Computed values

At the mBEEF level, Ni2CuAuTe8 in C2/m, monoclinic shows a density of states within about 0.4 eV of the Fermi level of 0.526 states/eV per atom. According to DFT (LDA), copper replacing silicon in CsCl-type CoSi (1/16 substitution) (remark: doubtful: it includes the strain energy of another functional's geometry) has a substitution energy of -0.07 eV. At the DFT-PBEsol level, La3Ag3Ga6AlIn2 in F222, orthorhombic shows a density of states within about 0.4 eV of the Fermi level of 0.281 states/eV per atom and an energy of mixing from LaAgGa2Al and LaAgGa2In in the I-4m2 structure of 0.138 meV/atom. According to DFT (LDA), W2Co3Cu2Ni in C2 has a density of states within about 0.4 eV of the Fermi level of 0.618 states/eV per atom. At the DFT-HSE06 level, ziesite (Cu2V2O7) (remark: not the ground state) shows a largest spin moment on one atom of 0.773 μB. In the lab, Cu2V2O7 (Fdd2) shows an ordered moment of 0.84 μB (for Cu, 5 K, neutron powder diffraction). According to r2SCAN+rVV10, sulfur replacing selenium (site 2 of 3) in SnPSe3 in P21/c, monoclinic (1/24 substitution) (remark: doubtful: it includes the strain energy of another functional's geometry) has a substitution energy of -0.30 eV. According to r2SCAN+SOC, InAl5P4Sb2 in P3m1, trigonal (remark: doubtful: the average over energy may be far from the value at the Fermi level itself, and can even change the other way) has a density of states within about 0.4 eV of the Fermi level of 0.079 states/eV per atom. According to DFT-r2SCAN, Pd2Te3(11-20) surface in R-3m, rhombohedral (8.2 Å thick film) has a work function of 4.72 eV. According to DFT-PBEsol, Zr3Fe2Rh in P4/mmm, tetragonal has a volume of 16.0 Å³ per atom. At the DFT-HSE06 level, silver replacing copper (10-fold site) in Ir2Cu3Al5 in C2/m, monoclinic (1/12 substitution) shows a density of states within about 0.4 eV of the Fermi level of 0.275 states/eV per atom. At the MACE-MPA-0+D3(BJ) (machine-learned potential) level, InAl3P2As2(11-20) surface in R3m, rhombohedral (8.0 Å thick film) shows a surface energy of 0.85 J/m². At the HSE12s level, a neutral chromium vacancy (site 3 of 3) in V3Cr5 in Cmmm, orthorhombic (32 atoms per supercell) shows a density of states within about 0.4 eV of the Fermi level of 0.684 states/eV per atom. According to DFT-PBEsol, K2NiF4-type K2CoF4 has a volume of 15.0 Å³ per atom. According to DFT-PBEsol, the (11-20) surface of La2Rh in R-3m (4.2 Å film) has a density of states within about 0.2 eV of the Fermi level of 1.433 states/eV per atom. At the DFT-r2SCAN level, the (110) surface of NH4At in P-43m (9.2 Å film) shows a computed band gap of 2.85 eV. At the DFT (LDA) level, the (100) surface of AgCl in P42/mnm (3.5 Å film) shows an electron affinity of 4.22 eV. When AgCl (Fm-3m) is measured, the electron affinity is 3 eV. At the PET-OMAD-S (machine-learned potential) level, Pt3GeBi5 in P31m, trigonal shows a lowest optical phonon at the zone centre (negative if imaginary) of 48.72 cm⁻¹. According to r2SCAN+SOC, a neutral barium vacancy in Ba2SrAg6 in P-31m, trigonal (27-atom supercell, elemental reference states) (remark: doubtful: it includes the strain energy of another functional's geometry) has a formation energy of 2.82 eV. At the r2SCAN+D3(BJ)-ATM level, silicon replacing arsenic (site 1 of 2) in Ga2Al2PAs3 in Fmm2, orthorhombic (1/12 substitution) shows a substitution energy of 2.16 eV. At the DFT-r2SCAN level, Mn substituting for Ni (next to 2 In, 8 Ni and 2 Ta) in TaNi6In in P4/mmm (1 in 24) shows a substitution energy of 0.64 eV. At the DFT-r2SCAN level, CoNiW2P4(11-20) surface in P-3m1, trigonal (8.2 Å thick film) shows a surface energy of 2.31 J/m². At the DFT (LDA) level, YbGd2In3 in P-3m1, trigonal (remark: doubtful: it includes the strain energy of another functional's geometry) shows an energy of mixing from YbIn and GdIn in the Pm-3m structure of 2.615 meV/atom. According to DFT-HSE06, indium replacing zinc in Mg2ZnO3 in P42/mmc, tetragonal (1/4 substitution) (remark: doubtful: the moment doesn't fit the electron count, so bands are partly filled on this k-mesh) has a computed widest gap near the Fermi level of 2.882 eV, a computed gap between filled and empty levels of 0.000 eV, a net spin moment of the cell of 0.750 μB and a largest spin moment on one atom of 0.117 μB. According to DFT-r2SCAN, a neutral chlorine vacancy (site 3 of 6) in Li2AgMnCl6 in P1, triclinic (30-atom supercell, elemental reference states) has a formation energy of 1.24 eV. At the DFT-r2SCAN level, NaHgSe(0 1 0) surface in C2/m, monoclinic (10.7 Å thick film) shows an electron affinity of 3.15 eV. According to AM05, a neutral gallium vacancy (site 5 of 6) in Ga6AlP4As3 in Imm2, orthorhombic (28 atoms per supercell) has a computed widest gap near the Fermi level of 1.022 eV and a computed gap between filled and empty levels of 0.000 eV. At the DFT-PBEsol level, Pb2GeSe3 in C2/m, monoclinic shows a lattice constant a of 7.251 Å, a lattice constant b of 12.63 Å, a lattice constant c of 4.164 Å, a density of 7.700 g/cm³, a mean distance to the nearest neighbour of 2.894 Å and a mean distance from Se to its 6 nearest neighbours of 2.967 Å. At the DFT (LDA) level, Pb4SnSSe4(1 0 0) surface in I4/m, tetragonal (14.3 Å thick film) shows an ionization potential of 4.50 eV. According to DFT-PBEsol, a (110) film of AuZn2Ga (about 7 Å thick, with Ni for the outermost Au) (remark: doubtful) has a density of states within about 0.2 eV of the Fermi level of 0.457 states/eV per atom. According to r2SCAN+D4, a sheet of AsP in P21/m (1 layer) has a formation energy of 0.13 eV per atom. According to DFT-PBEsol, calcium replacing barium (10-fold site) in BaIrO3 in C2/c, monoclinic (1/6 substitution) has a lattice constant a of 5.676 Å, a lattice constant b of 9.779 Å, a lattice constant c of 14.22 Å, a mean distance from the doped site to its 10 nearest neighbours of 2.684 Å and a change in volume per atom of -1.696 %. At the MS-B86bl level, Fe3As(1 1 1) surface in Pm-3m, cubic (4.1 Å thick film) shows a density of states within about 0.2 eV of the Fermi level of 0.846 states/eV per atom and a largest spin moment on one atom of 2.479 μB.